Simulation summary

HSE06 gives a thin (010)-oriented layer of CaPtGa₂ (ca. 10 Å thick, outermost calcium exchanged for europium) a net spin moment of 0.91 μB/atom.

WC gives Bi substituting for Si in Mg2SiO4 in P-3m1 (1 in 6) (remark: doubtful: it includes the strain energy of another functional's geometry) an energy of substitution of 7.80 eV.

LDA+U predicts that a sheet of LiCrBr4 in P2/m (2 layers) has a net spin moment of 0.50 μB/atom.

r²SCAN predicts that the (11-20) surface of SrNiCu2 in R3m (10.3 Å film) has a surface energy σ of 1.16 J m-2.

PBEsol predicts that the Ag_Zn defect (site 2 of 2) in CaAu₆Zn₆ in C2/m, No. 12 (substituted fraction x = 1/12) has an energy of substitution of 0.45 eV.

r²SCAN gives a Sc₂NbZn(110) slab in P4/mmm, No. 123 (4.3 Å thick layer) a DOS near E_F (about ±0.2 eV) of 0.865 states/eV per atom.

PET-OMat-S (machine-learned potential) predicts that the P_Sn defect in kesterite-type Cu₂ZnSnSe₄ (substituted fraction x = 1/4) has an energy of substitution of 1.64 eV.

r²SCAN predicts that Zr₂Ir₃Ni₃ in Pmmm, No. 47 has an a of 3.869 Å, a b-axis length of 3.889 Å and a c-axis length of 7.601 Å.

LDA+SOC predicts that the As_Si defect in HfPdSi in Pnma, No. 62 (substituted fraction x = 1/8) has an energy of substitution of 0.27 eV.

r²SCAN gives In₆N₂P₃Sb in Pm, No. 6 an a of 5.686 Å, a b-axis length of 3.985 Å and a c-axis length of 12.25 Å.

HSE06 predicts that the Si_Al defect (site 4 of 4) in Ta₂NbAl₉ in I4/mmm, No. 139 (substituted fraction x = 1/36) has a DOS near E_F (about ±0.4 eV) of 0.112 states/eV per atom.

WC gives the Au_Be defect (site 1 of 2) in MgBe₂Te₃ in Cc, No. 9 (substituted fraction x = 1/12) (remark: doubtful: the moment doesn't fit the electron count, so bands are partly filled on this k-mesh) a total spin magnetic moment of the cell of 0.648 Bohr magnetons and a maximum site-projected spin moment of 0.098 Bohr magnetons.

PBEsol gives the Cᵢ× defect in Ni₇B₃ in P6₃mc, No. 186 (Ni-rich limit, 40-atom supercell) an E_form of 2.22 eV.

PBEsol gives the (0001) surface of Ta2Nb5 in R-3m (19.9 Å film) a surface energy σ of 2.93 J m-2.

PBEsol predicts that CaZrIr₂ in P4/mmm, No. 123 has a minimum optical phonon frequency ω_min at the Γ point (imaginary modes negative) of 88.51 cm-1.

PET-MAD-S 1.6 (machine-learned potential) predicts that Nb2V3Al in P63/mmc has a Hill shear modulus of 52.56 GPa, a polycrystalline Young's modulus (Hill) of 141.0 GPa, an elastic stiffness constant C11 of 202.4 GPa, an elastic stiffness constant C12 of 127.9 GPa, an elastic stiffness constant C13 of 102.4 GPa and an elastic stiffness constant C33 of 262.4 GPa.

r²SCAN gives the Bi_Si defect in Cu₂MnSiSe₄ in Pmn2₁, No. 31 (substituted fraction x = 1/4) a total spin magnetic moment of the cell of 19 Bohr magnetons and a maximum site-projected spin moment of 4.393 Bohr magnetons.

AM05+SOC gives the Ni_Ge defect in hexagonal GeO₂ (16.7% Ni doping) a total spin magnetic moment of the cell of 3.995 Bohr magnetons, a maximum site-projected spin moment of 1.973 Bohr magnetons and a max. abs. orbital moment on a single atom of 0.102 Bohr magnetons.

r²SCAN+rVV10 predicts that Sr₂LaO₃ in C2/m, No. 12 has a DOS near E_F (about ±0.4 eV) of 0.261 states/eV per atom.

r²SCAN gives the v_N× defect (next to 3 Hf and 3 Zr) in HfZrMoN₃ in P-6m2, No. 187 (supercell size: 48 atoms) an average outward breathing displacement of the defect's nearest neighbours of 0.024 Å and a max. displacement of host atoms of 0.037 Å.

LDA gives A15 Nb3Ge in Pm-3n a volume per atom of 16.6 A^3/atom. When Nb3Ge (Pm-3n) is measured, the volume is 17.25 Å³/atom (diffraction).

LDA predicts that SnPtS₂Se₂ in Cm, No. 8 has a hole effective mass m_h* harmonically averaged over directions of 0.478 m_e.

DD-RSH-CAM gives a neutral S-on-Se antisite in Ga2SSe2 in I41md (50-atom cell) a calculated widest band gap in the vicinity of the Fermi level of 3.451 eV and a calculated occupied-unoccupied gap of 3.451 eV.

LDA gives the Ga_Ni defect (site 6 of 6) in FeCoNi₃ in P3m1, No. 156 (16.7% Ga doping) a DOS near E_F (about ±0.4 eV) of 1.299 states/eV per atom, a spin polarization around the Fermi energy of -27.79 %, a total spin magnetic moment of the cell of 9.131 Bohr magnetons and a maximum site-projected spin moment of 2.270 Bohr magnetons.